Calculated properties

DFT (LDA) predicts that SnPb₂STe₂ (space group P3m1) (+0.8% biaxial strain in the (0001) plane) has a computed smallest direct gap of 0.155 eV.
DD-r2SCANH predicts that the barium magnesium oxide BaMg₂O₃ (space group Immm) has a computed smallest direct gap of 6.150 eV.
hybrid DFT (HSE06) gives the potassium gallium bromide KGaBr₃ (space group C2/m) a computed smallest direct gap of 4.156 eV.
SCAN gives rutile tin dioxide (+2.4% biaxial strain in the (110) plane) a computed smallest direct gap of 1.188 eV. In the lab, unstrained SnO2 (P42/mnm) shows a band gap of 3.6 eV (bulk).
TASK predicts that GeSi3 (space group Pmma) has a computed smallest direct gap of 1.035 eV.
mBEEF gives Ca₂Ba₂P₂O (space group I4/mmm) (on the lattice of Ba2Sr2P2O) a computed smallest direct gap of 1.350 eV.
DFT (r2SCAN) gives InPS₄ (space group I-4) a computed smallest direct gap of 2.951 eV. Experimentally, it has a band gap of 3.44 eV.
hybrid DFT (HSE06) gives reidite (zirconium silicate) (at 5 GPa) a computed smallest direct gap of 6.126 eV.
optB86b-vdW predicts that the yttrium scandium gallium nitride Y₃Sc₂GaN₆ (space group C2/m) has a computed smallest direct gap of 0.511 eV.
optB88-vdW predicts that lanthanum oxyorthosilicate (space group I4₁/amd) has a computed smallest direct gap of 2.389 eV.
HISS gives α-TeO2 (space group P41212) (-1% biaxial strain in the (110) plane) a computed smallest direct gap of 4.800 eV. When unstrained TeO2 (alpha-TeO2 (paratellurite), P41212) is measured, the smallest direct gap is 3.79 eV (powder, diffuse reflectance spectroscopy).
DSH gives Al₂InPAs₂ (space group Imm2) a computed smallest direct gap of 2.420 eV.